Calculated properties

Crystal & Space group & Case & measured & Method & Remark & Calculated band gap [eV] \\
\hline
sillenite Bi₁₂TiO₂₀ & - & using the r²SCAN-relaxed structure & optical gap = 2.9 eV (sillenite, approximate absorption edge) & evGW0 & - & 3.81 \\
CsCl-type CsAu & - & using the r²SCAN-relaxed structure & optical gap = 2.6 eV (optical absorption) & HSE06 with spin-orbit coupling & - & 1.14 \\
pyrite-type SiP2 & Pa-3 & - & SiP2 (Pnma): optical gap = 2.06 eV (5.5 K, A-exciton photoluminescence) & HSEsol & - & 0.00 \\
monoclinic GeP & - & geometry optimized at the r²SCAN+rVV10 level & band gap = 0.9 eV & HSE06 & it relaxed far from the starting structure & 1.11 \\
BaZnP₂O₇ & P1̄, triclinic & - & - & PBE+D3 & - & 4.51 \\
epsilon-TeI₄ & - & geometry optimized at the r²SCAN+rVV10 level & - & G0W0@r2SCAN, plus r2SCAN's shift by spin-orbit coupling & - & 2.33 \\
antifluorite K₂O & - & - & - & B3LYP & - & 3.38 \\
NaAsS₂ & P2₁/c, monoclinic & using the r²SCAN-relaxed structure & band gap = 2.23 eV & G0W0@HSE06 & - & 2.74 \\
wolframite InTaO₄ & P2/c, monoclinic & using the r²SCAN-relaxed structure & - & G0W0@r2SCAN & - & 5.72 \\
Ca12Al14O33 & I-4 & - & Ca12Al14O33 (I-43d): band gap = 6.5 eV (undoped insulator, to cage conduction band) & LAK & - & 1.82 \\
Si & - & - & band gap = 1.1 eV (diamond structure, 0 K) & B3LYP & - & 1.82 \\
CaSiN₂ & Pbca, orthorhombic & - & optical gap = 4.16 eV (orthorhombic, powder, diffuse reflection spectrum) & PBE0 & - & 5.50 \\
orthorhombic ZnSiN₂ & Pna2₁, orthorhombic & using the r²SCAN-relaxed structure & - & HSE06 & - & 4.86 \\
beryllium carbide Be₂C & Fm3̄m, cubic & - & - & PBE0 & - & 2.61 \\
chalcopyrite CuAlS₂ & - & - & band gap = 3.5 eV (optical absorption and thermoreflectance) & r2SCAN & - & 2.26 \\
orthorhombic Al₂W₃O₁₂ & - & - & - & HSE06, corrected for spin-orbit coupling & - & 6.15 \\
EuVO4 & I41/amd & - & - & HSE06 & - & 3.42 \\
barium zinc fluoride BaZnF₄ & Cmc2₁, orthorhombic & - & - & revTPSS & - & 4.77 \\
frohbergite (FeTe₂) & - & - & band gap = 0.92 eV (thermal gap) & r2SCAN-L & - & 0.32 \\
NaH₃Se₂O₆ & P2₁/c, monoclinic & using the r²SCAN-relaxed structure & optical gap = 4.9 eV (single crystal, 298 K, approximate value, optical absorption edge) & r2SCAN with spin-orbit coupling & - & 4.75 \\
cubic SrF₂ & - & - & - & B3LYP & - & 9.07 \\
wurtzite ZnS & P63mc & - & band gap = 3.91 eV (2H, 2 K, gap at Gamma) & r2SCAN0 & - & 4.45 \\
tetragonal PdS & - & - & band gap = 1.6 eV & r2SCANh & - & 0.73 \\
CeWO4Cl & Pc & - & - & r2SCAN+U, corrected for spin-orbit coupling & - & 1.30 \\